DFT results

formula; symmetry; system; functional; remark; result; lab value
Pt4SSe4Te3; Pm; -; DFT (LDA); -; calculated energy band gap 0.00 eV; -
Bi2 Se1 Te2; -; 2D sheet, uniaxial strain of +1% in the sheet plane, transverse to the shortest primitive vector; DFT-r2SCAN; -; electron band mass 0.12 m0; -
Ag2GeO2; C2/c; +3% uniaxial strain along [001], other dimensions held; MACE-MPA-0 (machine-learned potential); -; "ΔE vs. the undeformed cell 4.529 meV atom⁻¹; uniaxial stress (+ tensile, − compressive) 2.730 GPa"; -
Hf2 N4 Ti1 V1; No. 65; biaxially strained by +1% in the (001) plane; DFT (LDA); -; "D(E) averaged from about 0.2 eV below to about 0.2 eV above EF 0.456 states/eV per atom; spin polarisation near the Fermi level -5.57 %; maximum spin magnetic moment on a single atom 0.874 Bohr magnetons"; -
HfSn3Se8; P-4m2; -; DFT-r2SCAN; doubtful: it includes the strain energy of another functional's geometry; formation energy -0.47 eV atom⁻¹; -
tetragonal BiOBr; P4/nmm; +2.4% biaxial strain in the (001) plane, other dimensions held; DFT (LDA); -; hole conductivity effective mass (directional harmonic mean) 1.297 m0; -
C1 Ge2 Pb1; No. 160; -; DFT-r2SCAN; -; D(E) averaged from about 0.2 eV below to about 0.2 eV above EF 0.085 states/eV per atom; -
Co4 Fe2 Pb1 Si1; No. 166; -; DFT-r2SCAN; -; net magnetization 1.43 Bohr magnetons per atom; -
VRe4; Fmmm; -; DFT-PBE; -; formation energy 0.08 eV atom⁻¹; -
Br3 Hg1 Rb1; No. 221; -; DFT (LDA); -; V/N 32.3 Å3/atom; -
Nb1 P1; No. 109; -; PET-MAD-S 1.6 (machine-learned potential); -; V/N 16.0 Å3/atom; -
As1 Co1 I1 Ni1; No. 156; cell parameters taken from CoNiPI; rev-vdW-DF2; -; "D(E) averaged from about 0.2 eV below to about 0.2 eV above EF 0.932 states/eV per atom; mean Fermi velocity ⟨vF⟩ 2.970 10⁵ m/s"; -
C1 Ge4 Nb1 Si4; No. 160; -; DFT (LDA); -; calculated energy band gap 0.00 eV; -
Ni6GaSn; P-6m2; -; SevenNet-l3i5 (machine-learned potential); -; V/N 12.2 Å3/atom; -
Cu2 O1; No. 224; biaxially strained by -1.5% in the (001) plane; rigid-ion Morse (force field); -; V/N 13.0 Å3/atom; unstrained Cu2 O1 (Pn-3m): volume = 12.96 Å³/atom (diffraction)
cubic Laves phase HfCo₂; -; -; DFT-PBE; -; V/N 13.6 Å3/atom; volume = 13.68 Å³/atom (diffraction)
alpha-quartz SiO2; P3221; -; DFT-PBE; -; electron band mass 0.51 m0; SiO2 (amorphous): electron mass = 0.5 m_e (film, tunnelling effective mass, thermally grown thin oxide, Fowler-Nordheim tunnelling)
O6 Si2 Ti1; No. 21; -; PBEsol+U; -; V/N 15.8 Å3/atom; -
SiGe; P3m1; +0.75% uniaxial strain along [0001]; PW91; -; V/N 22.2 Å3/atom; -
Ru2CoNiSi8; C2/m; +1% biaxial strain in the (001) plane; DFT-PBE; -; "D(E) averaged from about 0.4 eV below to about 0.4 eV above EF 0.237 states/eV per atom; ΔE vs. the undeformed cell 1.991 meV atom⁻¹; mean biaxial stress (tension positive) 2.440 GPa"; -
N2 Sc1 Y1; No. 123; -; DFT-PBE; -; second-order elastic constant C44 138.4 GPa; -
vacancy-ordered double perovskite Cs₂PdI₆; -; uniaxial strain ∥ [110]: +2%, transverse dimensions constant; DFT-PBEsol; without LO-TO splitting; highest optical phonon frequency at Γ 200 cm^-1; -
LaPd2Al3; P6/mmm; -; DFT-PBE; -; V/N 18.9 Å3/atom; volume = 18.51 Å³/atom (diffraction)
MgB2SnO6; R-3; -; LAK; -; calculated minimum direct band gap 4.918 eV; -